When CaF2 (calcium fluoride) (No. 225) (+3.38% shear strain between [110] and [001]) is calculated with DFT-LDA, the calculated smallest direct gap is 7.585 eV. In experiments on unstrained CaF2 (Fm-3m), the smallest direct gap is 12.1 eV (far-UV reflectance).
When ZrSi2C3 (Imm2) (on the lattice of TiSi2C3) is calculated with DFT-LDA, the calculated smallest direct gap is 0.249 eV.
When ScInN2 (scandium indium nitride) (No. 141) (at 2.5 GPa) is calculated with HSE06 hybrid DFT, the calculated smallest direct gap is 2.895 eV.
When Ge3 N8 Si2 Zr1 (No. 166) is calculated with MS0, the calculated smallest direct gap is 1.795 eV.
We ran r2SCAN meta-GGA on RbLiZrF6 (rubidium lithium zirconium fluoride) (No. 149) (on the lattice of CsLiZrF6) and found that its calculated smallest direct gap is 7.855 eV.
We ran HSE06 hybrid DFT on MgCd2S3 (magnesium cadmium sulfide) (No. 119) (+1% uniaxial strain along [001]) and found that its calculated smallest direct gap is 2.751 eV.
We ran SCAN on Mg1 O3 Si1 (No. 155) (at 4 GPa) and found that its calculated smallest direct gap is 6.527 eV. Experiment gives Mg1 O3 Si1 (enstatite, Pbca) at ambient pressure a band gap of 8.8 eV (300 K, normal-incidence specular reflectance).
When LaBiAl2O6 (lanthanum bismuth aluminum oxide) (No. 44) is calculated with HSE06 hybrid DFT (remark: doubtful: the result may owe much to the strain of another method's geometry), the calculated smallest direct gap is 4.925 eV.
When KAlSnO4 (potassium aluminum tin oxide) (No. 82) is calculated with r2SCAN+D3(BJ)-ATM, the calculated smallest direct gap is 3.804 eV.
When intermetallic Hf4Au4InGa3 (No. 215) (at 1 GPa) is calculated with DFT (PBEsol), the calculated smallest direct gap is 0.518 eV.
We ran DFT-LDA on Br2 O4 Sr1 (No. 68) and found that its calculated smallest direct gap is 1.933 eV.
We ran PBE0 on AgTlTe (silver thallium telluride) (No. 62) and found that its calculated smallest direct gap is 1.766 eV.
We ran optB88-vdW on KAcSeTe (R3m) and found that its calculated smallest direct gap is 2.318 eV.
When Ga2AlP3 (gallium aluminum phosphide) (No. 119) (+3% biaxial strain in the (001) plane, other dimensions held) is calculated with TASK, the calculated smallest direct gap is 2.358 eV.
We ran SCAN+rVV10 on Cl1 H1 K2 O1 (No. 11) (+2% uniaxial strain along [001], other dimensions held) and found that its calculated smallest direct gap is 4.278 eV.
We ran MN15 on Be1 Hg4 S1 Se4 (No. 160) and found that its calculated smallest direct gap is 1.449 eV.
We ran r2SCAN meta-GGA on Cl4 I2 In1 Na3 (No. 2) (+2% biaxial strain in the (001) plane) and found that its calculated smallest direct gap is 2.523 eV.
We ran DFT (PBEsol) on MgZn4S5 (magnesium zinc sulfide) (No. 82) (on the lattice of MgZn4Se5) and found that its calculated smallest direct gap is 1.682 eV.
We ran HSE06 hybrid DFT on Cu1 La1 O1 S1 (No. 129) and found that its calculated smallest direct gap is 2.985 eV. Measurements on Cu1 La1 O1 S1 (P4/nmm) find a band gap of 3.1 eV (ZrCuSiAs type).
When B2 N1 P1 (No. 115) (+2% uniaxial strain along [001]) is calculated with TASK, the calculated smallest direct gap is 0.831 eV.
We ran CAM-B3LYP on CsNbO3 (P4mm) (on the lattice of TlNbO3) and found that its calculated smallest direct gap is 7.267 eV.
When In5GaSb6 (P31m) is calculated with r2SCANh, the calculated smallest direct gap is 0.370 eV.
We ran HSE06 hybrid DFT on Ca2RuH6 (calcium ruthenium hydride) (No. 225) and found that its calculated smallest direct gap is 3.874 eV.
When Y2PdZnO6 (R-3) is calculated with PBEsol+U, the calculated smallest direct gap is 1.687 eV.
When As1 Cd1 P1 Sn1 (No. 24) (-1% biaxial strain in the (100) plane) is calculated with r2SCAN meta-GGA, the calculated smallest direct gap is 0.372 eV.
We ran DFT (PBEsol) on GaAlN2 (gallium aluminum nitride) (No. 59) and found that its calculated smallest direct gap is 2.420 eV.
When Ba2 Cd1 O6 Te1 (No. 148) (+1.2% biaxial strain in the (0001) plane) is calculated with DD-RSH-CAM, the calculated smallest direct gap is 4.176 eV. In the lab, unstrained Ba2 Cd1 O6 Te1 (I4/m) shows a band gap of 3.3 eV (powder, diffuse reflectance).
We ran HSE06+D3(BJ) on HfTiO6 (hafnium titanium oxide) (No. 6) and found that its calculated smallest direct gap is 4.055 eV.
We ran mTASK on Hg1 Pb3 S1 Te3 (No. 160) and found that its calculated smallest direct gap is 1.135 eV.
We ran r2SCAN meta-GGA on GaAl3N4 (gallium aluminum nitride) (No. 160) and found that its calculated smallest direct gap is 3.681 eV. As measured, Al0.75Ga0.25N (alloy, wurtzite, P63mc) has a band gap of 5.25 eV (film, 300 K, deep-UV photoluminescence).
When Cl1 O2 Rb1 (No. 63) (+5.4% shear strain between [001] and [100]) is calculated with DFT (PBEsol), the calculated smallest direct gap is 2.897 eV.
We ran DD-RSH-CAM on KCl2 (potassium chloride) (No. 139) and found that its calculated smallest direct gap is 6.982 eV.